{"formula": "AlYO3", "sg": "P3m1", "xc": "revPBE", "remark": "doubtful: it relaxed to a cell whose proportions differ from the given one's by over 8%", "volume [Å³ per atom]": 13.4, "lab value": "AlYO3 (P63/mmc): volume = 12.34 Å³/atom (diffraction)"}
{"formula": "NaCeO2", "sg": "I41/amd", "xc": "MACE-MPA-0 (machine-learned potential)", "remark": "without LO-TO splitting", "top optical phonon [cm⁻¹]": 296}
{"formula": "SbPbS2", "sg": "P63/mmc", "xc": "AM05", "volume [Å³ per atom]": 27.6}
{"formula": "Ga3Al2N5", "sg": "R3m", "case": "(0001) biaxial strain, ε = -0.75%", "xc": "DFT (PBEsol)", "calculated smallest direct gap [eV]": 2.349, "lab value": "Al0.4Ga0.6N (alloy, wurtzite, P63mc): band gap = 4.22 eV (film, 295 K, optical transmission)"}
{"formula": "ZrMoN2", "sg": "R-3m", "case": "pressure: 20 GPa", "xc": "DFT (PBEsol)", "density of states within about 0.2 eV of the Fermi level [states/eV per atom]": 0.487, "mean Fermi velocity [10⁵ m/s]": 5.291}
{"formula": "YNiP", "sg": "P63/mmc", "xc": "DFT (PBE)", "lattice constant a [Å]": 3.891, "lattice constant c [Å]": 15.49}
{"formula": "Fe3CoMn3", "sg": "Cm", "case": "(100) biaxial strain, ε = -0.5%", "xc": "DFT (r2SCAN)", "remark": "doubtful", "calculated band gap [eV]": 0.00}
{"formula": "PtSSe", "case": "sheet", "xc": "rev-vdW-DF2", "lowest optical phonon at the zone centre (negative if imaginary) [cm⁻¹]": 202.8}
{"formula": "tetragonal BaTiO3", "case": "+0.5% [001] uniaxial strain", "xc": "GW (G0W0@LDA)", "calculated band gap [eV]": 3.41, "lab value": "unstrained BaTiO3 (P4mm): band gap = 3.05 eV (ceramic, 298 K)"}
{"formula": "RuO4", "sg": "C2/c", "case": "pressure: 2 GPa", "xc": "r2SCAN+rVV10", "volume [Å³ per atom]": 13.1}
{"formula": "Zr5C2N3", "sg": "R-3m", "xc": "DFT (PBE)", "volume [Å³ per atom]": 12.5}
{"formula": "Ba3ZrRu2O9", "sg": "P-3m1", "xc": "DFT (PBE)", "density [g/cm³]": 6.862, "mean distance to the nearest neighbour [Å]": 2.191, "lattice constant a [Å]": 5.783, "lattice constant c [Å]": 7.096, "mean distance from the Ru site to its 6 nearest neighbours [Å]": 2.020}